Simulation summary

hexagonal VInP2I2 in P-6m2, #187, (0001) in-plane biaxial strain of +0.5%; PBE+D3(BJ); density of states N(E) averaged over approximately EF ± 0.2 eV: 0.461 states/eV per atom; E_strained − E_unstrained: 0.461 meV/atom; half-trace of the in-plane stress tensor (compression negative): 0.644 GPa
orthorhombic TiZrPb2O6 in Amm2, #38, under 5 GPa; PBEsol; lattice constant a: 3.988 angstrom; lattice constant b: 7.947 angstrom; unit-cell edge length c: 8.176 angstrom; volumetric mass density: 8.325 g/cm³; mean nearest-neighbour (NN) spacing: 2.040 angstrom; minimum first-shell coordination distance d_min of Zr: 1.977 angstrom
HfZr2N3 in Cmcm; PET-OMAD-S (machine-learned potential); B0: 253 GPa
hexagonal Ni6Mn3BaP5 in P6_3/mmc, #194; PBE; atomic volume: 13.4 Å3/atom
orthorhombic ordered Mg0.5Zn0.5O in Pmn2_1, #31, uniaxial [010] strain of +3%; PBE; E_strained − E_unstrained: 2.486 meV/atom; σ (uniaxial, tension positive): 2.260 GPa
cubic W in Im-3m, #229; r2SCAN; C44: 147.5 GPa; Hill-averaged Poisson ratio: 0.292; longitudinal wave speed cL in a polycrystal: 5.293 km/s; transverse acoustic velocity vT in polycrystalline form: 2.867 km/s; Debye temperature ΘD from the average sound velocity: 380.3 K; vs expt.: C44 151 GPa (bcc, single crystal, 298 K), Poisson's ratio 0.28 (polycrystal, 295 K), longitudinal speed of sound 5221 m/s, or 5.221 km/s (293 K, annealed), transverse speed of sound 2.86 km/s (298 K), Debye temperature 310 K (3-layer polytype, calorimetric, Debye curve fitted where Cm = half of 3R)
trigonal ordered Si0.5Ge0.5 in P3m1, #156, uniaxial [11-20] strain of +3.6%; PBEsol; mean strain normal to the load axis: -0.829 %
cubic In in Pm-3m, #221; SCAN; density of states N(E) averaged over approximately EF ± 0.2 eV: 0.510 states/eV per atom; mean Fermi speed: 13.83 10⁵ m/s; C11: 73.21 GPa; C12: 16.79 GPa; C44: -5.39 GPa
ZrTiSi2 in P21/m, -0.5% biaxial strain in the (010) plane; MACE-MPA-0 (machine-learned potential); E_strained − E_unstrained: 0.722 meV/atom; half-trace of the in-plane stress tensor (compression negative): -1.424 GPa
RuCo2Ni2Si10 in I4mm, -0.75% biaxial strain in the (001) plane; PW91; density of states N(E) averaged over approximately EF ± 0.4 eV: 0.286 states/eV per atom
H2FeSeO5 in C2/c; MACE-MPA-0 (machine-learned potential); atomic volume: 11.7 Å3/atom
HfZr2TaSe8 in P2/m; PBE+D3(BJ); lattice constant a: 6.326 angstrom; lattice constant b: 3.644 angstrom; unit-cell edge length c: 12.12 angstrom; volumetric mass density: 6.978 g/cm³; mean nearest-neighbour (NN) spacing: 2.648 angstrom; conventional-cell β: 90.04 °
monoclinic Al3Ga3In2N8 in Pm, #6, +3.38% shear, axes [001] and [010]; PBE (remark: doubtful: the differences between the cells may be largely numerical noise or rounding); electron band mass: 0.18 m_e
ZrSe3, isolated sheet, isotropic in-plane strain of +1.6%; PBEsol; E_strained − E_unstrained: 4.330 meV/atom; mean in-plane 2D stress (positive = tensile): 1.755 N/m
HfGeSi2O8 in I-4m2, +1.6% biaxial strain in the (001) plane; PBE; E_strained − E_unstrained: 4.593 meV/atom; half-trace of the in-plane stress tensor (compression negative): 4.199 GPa
rhombohedral ordered Hg0.5Zn0.5Te in R3m, #160, (11-20) in-plane biaxial strain of +3.6%; MACE-MPA-0 (machine-learned potential); lowest Γ-point phonon frequency excluding acoustic modes (imaginary reported as negative): 33.89 cm^-1
infinite-layer CuCaO2; PBE; atomic volume: 12.1 Å3/atom
tetragonal AlAgMn2 in P4/mmm, #123, magnetic moments reversed on every other (100) plane; LDA; volumetric mass density: 7.694 g/cm³; mean nearest-neighbour (NN) spacing: 2.586 angstrom
HfZrO4 in I-4m2; LDA; atomic volume: 13.7 Å3/atom
monoclinic ZnBe3O3S in Pm, #6; PBEsol; electron band mass: 0.42 m_e
trigonal AlIn2N3 in P-3m1, #164; GW (G₀W₀@LDA); computed Eg: 1.70 eV
orthorhombic Pt2PdFe in Pmmm, #47, +1.5% shear, axes [010] and [100]; PBEsol; density of states N(E) averaged over approximately EF ± 0.4 eV: 1.006 states/eV per atom; largest local spin magnetic moment μ_spin: 3.222 μB; E_strained − E_unstrained: 1.198 meV/atom; shear stress component: 1.812 GPa
orthorhombic HfGe3O8 in Cmmm, #65, (001) in-plane biaxial strain of -1.2%; PET-MAD-S 1.6 (machine-learned potential); E_strained − E_unstrained: 3.618 meV/atom; half-trace of the in-plane stress tensor (compression negative): -4.871 GPa
rhombohedral AlGa6P3As4 in R3m, #160, +2% (0001) biaxial strain, out-of-plane dimension fixed; SevenNet-l3i5 (machine-learned potential); E_strained − E_unstrained: 8.508 meV/atom; half-trace of the in-plane stress tensor (compression negative): 2.917 GPa